crystal & symmetry & case & experiment & theory & remark & result \\
\hline
monoclinic Ta$_5$V$_3$N$_6$ & C2/m & - & - & r2SCAN & - & formation energy -1.1 eV per atom \\
SrCo3 & R-3m & - & - & LDA & - & net magnetic moment 1.0 μB per atom \\
monoclinic SrAg$_2$Te$_2$ & C2/c & - & - & r2SCAN-L & - & mean electron effective mass 0.23 electron masses \\
orthorhombic K$_2$UO$_4$ (potassium uranate) & Cmmm & - & - & HSE06 & - & calculated smallest direct gap 4.069 eV \\
monoclinic Zn$_2$SSe & Cm & - & - & Stillinger-Weber (force field) & - & volume 21 Å³ per atom \\
hexagonal Pd$_2$Ga$_3$ & P6$_3$/mmc & - & - & rMS-RPBEl & - & volume 17 Å³ per atom \\
W2MoGe2Si4 & Fmm2 & +3% shear strain between [001] and [100] & - & rev-vdW-DF2 & - & density of states within about 0.2 eV of the Fermi level 0.156 states/eV per atom; energy relative to the unstrained cell 5.306 meV/atom; shear stress 3.922 GPa \\
BiNbO4 & P-1 & +1% biaxial strain in the (010) plane & - & PET-OMat-S (machine-learned potential) & - & energy relative to the unstrained cell 1.252 meV/atom; mean in-plane stress, positive in tension 1.405 GPa \\
Co2Cu4Al & R3m & - & - & PBEsol+DMFT & - & largest lasting moment of a d shell in the paramagnet 0.927 μB; largest instantaneous moment of a d shell 1.646 μB; mass enhancement of the quasiparticles 2.021 \\
tetragonal TiNiCo$_2$ & P4/mmm & - & - & AM05 & - & volume 11 Å³ per atom \\
monoclinic Ca$_2$MnSbO$_6$ & C2/m & +1.2% shear deformation between [001] and [010] & - & AK13 & not the ground state & calculated band gap 0.8 eV \\
trigonal Au$_4$Ga$_3$Sb$_3$ & P3m1 & - & - & revTPSS & doubtful: it includes the strain energy of another functional's geometry & formation energy -0.1 eV per atom \\
orthorhombic TiFe$_6$Ge$_6$ & Immm & - & TiFe6Ge6 (P6/mmm): ordered moment 1.68 μB (for Fe, 2 K, powder neutron diffraction) & r2SCAN & - & density of states within about 0.4 eV of the Fermi level 0.478 states/eV per atom; spin polarisation near the Fermi level -20.69 %; largest spin moment on one atom 2.467 μB \\
Ni5In2Sn & I4/mmm & - & - & r2SCAN & - & calculated band gap 0.0 eV \\
monoclinic CH$_3$Br & P2$_1$/c & - & - & rVV10 & doubtful & mean electron effective mass 1.40 electron masses \\
Hf4Pt3Co & Pm & - & - & PBEsol & without LO-TO splitting & highest zone-center phonon frequency 192 cm⁻¹ \\
monoclinic VNi$_2$Sn & P2$_1$/m & - & - & PBEsol & - & formation energy -0.2 eV per atom \\
6R-tantalum disulfide & - & +2.4% shear deformation between [11-20] and [0001] & - & rev-vdW-DF2 & - & calculated band gap 0.0 eV \\
orthorhombic Ru$_2$VO$_6$ & Cmmm & - & - & PBEsol & - & formation energy -1.5 eV per atom \\
orthorhombic TaGe$_2$ (tantalum digermanide) & Pnma & - & - & HSE12 & - & density of states within about 0.4 eV of the Fermi level 0.325 states/eV per atom \\
trigonal Mg$_2$Y$_3$Sn & P-3m1 & +2.4% equibiaxial strain in (0001), other strain components zero & - & r2SCAN & - & density of states within about 0.2 eV of the Fermi level 0.622 states/eV per atom; energy relative to the unstrained cell 12.82 meV/atom; mean in-plane stress, positive in tension 3.089 GPa \\
NiRhAl2 & Imm2 & - & - & r2SCAN+rVV10 & - & density of states within about 0.2 eV of the Fermi level 0.536 states/eV per atom; mean Fermi velocity 4.455 10⁵ m/s \\
tetragonal LiHg$_2$TlTe$_4$ & I-42m & - & - & LDA & - & calculated smallest direct gap 0.164 eV \\
trigonal SrMnWO$_6$ & P312 & - & - & HSE06 & - & hole mass (harmonic mean over directions) 2.383 m_e; shear modulus (Hill average) 51.00 GPa; Young's modulus (Hill average) 132.5 GPa; elastic constant C11 248.1 GPa; elastic constant C12 109.7 GPa; elastic constant C13 58.39 GPa \\
tetragonal ZrNiGe$_4$ & P4/mmm & -2% (001) biaxial strain & - & rMS-RPBEl & - & density of states within about 0.2 eV of the Fermi level 0.401 states/eV per atom \\
tetragonal MgBeSe$_2$ & I-42d & - & - & CAM-B3LYP & - & calculated smallest direct gap 6.522 eV \\
tetragonal Tl$_4$Se$_5$Te & I4/m & - & - & PBEsol & - & density of states within about 0.2 eV of the Fermi level 0.531 states/eV per atom \\
cubic Ir$_3$Cd$_7$ & Im-3m & - & - & PBEsol & - & volume 20 Å³ per atom \\
tetragonal Hf$_3$NiRh$_2$ & P4/mmm & - & - & r2SCAN & - & formation energy -0.7 eV per atom \\
CaCo3CuB & P6/mmm & +0.75% biaxial strain in the (0001) plane & - & PBEsol & - & strain normal to the (0001) plane -0.665 % \\
tetragonal Pd$_2$CuGa & P4/mmm & +1.6% (001) biaxial strain & - & PBEsol & without LO-TO splitting & highest zone-center phonon frequency 226 cm⁻¹ \\
rhombohedral Hf$_2$V$_3$Co & R-3m & - & - & MACE-MPA-0 (machine-learned potential) & - & formation energy -0.2 eV per atom \\